Computed values

| Compound | Symmetry | Case | Theory | Result | measured |
|---|---|---|---|---|---|
| Cs2GeF2Cl4 | No. 139 | (001)-plane biaxial strain: +2% | DD-PBE0 | calculated smallest direct gap 6.946 eV | - |
| Cu3Sc3SiSe8 | No. 81 | - | GW (G0W0@r2SCAN) | calculated smallest direct gap 2.153 eV | - |
| stannite-type Cu2CdSnTe4 | - | +0.8% uniaxial deformation along [001] | hybrid DFT (HSE06) | calculated smallest direct gap 0.726 eV; energy relative to the unstrained cell 0.217 meV/atom; uniaxial stress, positive in tension 0.287 GPa | - |
| La3BiSe3 | No. 12 | - | hybrid DFT (HSE06) | calculated smallest direct gap 1.486 eV | - |
| BaPbSe2 | No. 166 | - | RS-DDH | calculated smallest direct gap 2.252 eV | - |
| In2GaAlAs4 | No. 156 | - | M06-SX | calculated smallest direct gap 0.824 eV | - |
| Ba3Sc2Cu2O5S2 | No. 139 | -2.25% uniaxial deformation along [001] | r2SCAN50 | calculated smallest direct gap 5.894 eV | unstrained Ba3Sc2Cu2O5S2 (I4/mmm): band gap 3.27 eV (powder, diffuse reflectance) |
| PtSnSeS2 | No. 12 | - | HISS | calculated smallest direct gap 2.326 eV | - |
| CuGaC4N4 | No. 215 | - | hybrid DFT (HSE06) | calculated smallest direct gap 4.766 eV | - |
| Zn4S2SeTe | No. 160 | - | r2SCAN0 | calculated smallest direct gap 2.252 eV | - |
| SbN9 | No. 148 | - | HSE06+D3(BJ) | calculated smallest direct gap 3.864 eV | - |
| Cu4Zn2Sn2Se7S | No. 1 | pressure: 3 GPa | HSEsol | calculated smallest direct gap 0.767 eV | - |
| CaGa2P2O7 | No. 155 | constrained to the CaGa2As2O7 lattice | hybrid DFT (HSE06) | calculated smallest direct gap 4.500 eV | - |
| RbAu | Fm-3m | on the lattice of CsAu | ωB97X | calculated smallest direct gap 6.432 eV | - |
| CsRbHOCl | P1 | +1.5% biaxial strain in the (001) plane, other dimensions held | evGW0@r2SCAN | calculated smallest direct gap 6.063 eV | - |
| Mg3ZnSeTe3 | No. 160 | - | DFT (PBEsol) | calculated smallest direct gap 1.435 eV | - |
| tetragonal GeS2 | I-42d | - | rev-vdW-DF2 | calculated smallest direct gap 2.423 eV | - |
| 2H-GaSb | - | - | N12-SX | calculated smallest direct gap 0.788 eV | GaSb (P63mc): band gap 0.84 eV (nanostructure, monochromated valence EELS onset) |
| Sc2InY2N5 | I4mm | - | hybrid DFT (HSE06) | calculated smallest direct gap 1.285 eV | - |
| Mg4ZnSe5 | No. 160 | pressure: 1.5 GPa | hybrid DFT (HSE06) | calculated smallest direct gap 3.103 eV | - |
| pyrite-type SiN2 | - | (001)-plane biaxial strain: +2.4% | r2SCAN+D3(BJ) | calculated smallest direct gap 6.098 eV | - |
| CdZn2S2Se | No. 44 | - | r2SCAN0 | calculated smallest direct gap 3.227 eV | - |
| CdZnTe2 | R3m | - | DD-r2SCANH | calculated smallest direct gap 1.768 eV | - |
| ZnV2O6 | No. 38 | pressure: 8 GPa | DFT (LDA) | calculated smallest direct gap 1.425 eV | ZnV2O6 (C2/m) at ambient pressure: smallest direct gap 2.6 eV (powder, diffuse reflectance) |